Computed values

When a mercury substitutional on gallium in Ca3GaO (Pm-3m) (sublattice concentration 1/7) is calculated with HSE, the substitution energy is -0.24 eV.

When Ba2HfSe4 (100) (I4/mmm) (5.1 Å thick layer) is calculated with HSE, the VBM depth below vacuum is 5.23 eV.

We ran rVV10 on an atomically thin sheet of Sb4S2SeTe3 (Cm) (1L) and found that its formation energy from the elements is -0.11 eV per atom.

We ran PET-OMat-S (machine-learned potential) on Ni6Zn2Ge (10-10) (P-62m) (17.6 Å thick layer) and found that its E_surf is 1.70 J m⁻².

We ran r²SCAN+D3(BJ) on TaCoTe2 (P2_1/c) and found that its atomic volume is 22.3 Å^3/atom. Measurements on it find a volume of 22.21 Å³/atom (298 K, diffraction).

We ran B3LYP on Ca4N2ClI (R-3m) and found that its calculated widest DOS gap near the Fermi level E_F is 3.828 eV and its calculated HOMO-LUMO gap is 3.828 eV.

When ZrSnPt2S8 (P-3m1) is calculated with LDA, the calculated widest DOS gap near the Fermi level E_F is 0.422 eV and the calculated HOMO-LUMO gap is 0.422 eV.

We ran HSE06+D3 on BiSb3P4S4 (P1) and found that its atomic volume is 27.0 Å^3/atom.

We ran LDA on S substituting for O (next to 6 Cd) in Cd4HgO5 (C2/m) (1 in 15) and found that its average DOS within approximately ±0.4 eV of the Fermi level is 0.308 states/eV per atom.

We ran AM05 on a neutral vacant oxygen site (site 1 of 6) in BaLaZnNbO6 (P1) (40 atoms per supercell) (remark: doubtful) and found that its calculated widest DOS gap near the Fermi level E_F is 1.566 eV.

When Hg substituting for Al (next to 8 Al, 3 Mo and 1 W) in WMo2Al8 (C2/m) (1 in 24) is calculated with HSE, the substitution energy is 2.15 eV.

When LaRuSn3 (100) (I4mm) (7.1 Å thick layer) is calculated with HSE (remark: doubtful: it includes the strain energy of another functional's geometry), the E_surf is 1.04 J m⁻².

We ran GGA-PBEsol on BaGdO2 (11-20) (R-3m) (3.5 Å thick layer) and found that its electron work function is 2.69 eV.

We ran GGA-PBEsol on a (100) film of CaCo4As2 (about 14 Å thick (on the ordered crystal's own axes)) and found that its unit-cell edge length a is 3.606 angstrom, its unit-cell parameter b is 7.179 angstrom, its average nearest-neighbor distance ⟨d_NN⟩ is 2.395 angstrom and its thickness excluding van der Waals radii is 14.21 angstrom.

When Zr3NbN4 (11-20) (R-3m) (4.8 Å thick layer) is calculated with optB88-vdW (remark: doubtful: it includes the strain energy of another functional's geometry), the E_surf is 2.84 J m⁻².

When Zr4RhGa (I422) is calculated with r²SCAN, the calculated E_g is 0.00 eV.

We ran r²SCAN on In4AlPSb4 (R3m) and found that its unit-cell edge length a is 4.492 angstrom and its lattice parameter c is 54.99 angstrom.

When a neutral vacant tantalum site in indium tantalate (Cmmm) (24 atoms per supercell) is calculated with GGA-PBEsol, the net spin magnetic moment per cell is 5 Bohr magnetons and the maximum atom-resolved spin moment is 0.910 Bohr magnetons.

We ran r²SCAN on a (100)-oriented film of Ni2AgSn (film thickness ca. 9 Å, {0001} surface in the underlying hexagonal setting, Sb substitution at the outermost Sn positions) and found that its average DOS within approximately ±0.2 eV of the Fermi level is 0.636 states/eV per atom.

When AlBN2 (100) (P-4m2) (7.0 Å thick layer) is calculated with GGA-PBEsol, the conduction band minimum below the vacuum level is 3.43 eV.

When Mg4SnSe5 (Imm2) is calculated with PET-OMat-S (machine-learned potential), the atomic volume is 29.0 Å^3/atom.

When La4AgAl (110) (P4/mmm) (10.9 Å thick layer) is calculated with HSE, the calculated E_g is 0.00 eV.

We ran r²SCAN+rVV10 on ScAlTa2O8 (100) (Cmmm) (9.7 Å thick layer) and found that its conduction band minimum below the vacuum level is 5.93 eV.

We ran GGA-PBEsol on Ca3NiIn3Ge2 (P-62m) and found that its atomic volume is 21.8 Å^3/atom.

When chalcopyrite cadmium germanium phosphide (I-42d) is calculated with DD-PBE0, the calculated widest DOS gap near the Fermi level E_F is 1.340 eV and the calculated HOMO-LUMO gap is 1.340 eV. As measured, CdGeP2 (I-42d) has a band gap of 1.8 eV.

We ran r²SCAN on orthorhombic perovskite calcium hafnate and found that its unit-cell edge length a is 5.733 angstrom, its unit-cell parameter b is 7.966 angstrom and its lattice parameter c is 5.557 angstrom. In experiments on it, a = 5.733, b = 7.98, c = 5.57 Å (powder, X-ray diffraction, on the paper's own axes).

When AlB2-type niobium diboride (P6/mmm) is calculated with vdW-DF-C09, the average DOS within approximately ±0.4 eV of the Fermi level is 0.322 states/eV per atom.

When a mercury substitutional on zinc (9-fold site) in Y3Zn4Al7 (C2/m) (sublattice concentration 1/12) is calculated with HSE, the average DOS within approximately ±0.4 eV of the Fermi level is 0.300 states/eV per atom.

When Ti3In (110) (Fm-3m) (4.6 Å thick layer) is calculated with GGA-PBEsol (remark: doubtful: the cells may differ in a second way, such as a distortion that only some of them made, so their differences needn't come from the stated change), the average DOS within approximately ±0.2 eV of the Fermi level is 1.567 states/eV per atom and the maximum atom-resolved spin moment is 0.000 Bohr magnetons.

When a neutral Y vacancy (next to 12 Ni, 1 Pt and 3 Y) in Y3PtNi8 (Cm) (36-atom cell) is calculated with r²SCAN, the average displacement of first-nearest-neighbor atoms away from the defect site is -0.074 angstrom and the maximum host-atom displacement is 0.585 angstrom.

We ran LDA on Au substituting for Cu in Pt7Cu2 (P-31m) (1 in 6) (remark: doubtful: it includes the strain energy of another functional's geometry) and found that its substitution energy is 0.56 eV.

When a neutral palladium-on-tantalum antisite defect in TaPd9Ga2 (P4/mmm) (48 atoms per supercell) is calculated with r²SCAN (remark: doubtful: the cells may differ in a second way, such as a distortion that only some of them made, so their differences needn't come from the stated change), the average DOS within approximately ±0.4 eV of the Fermi level is 0.575 states/eV per atom.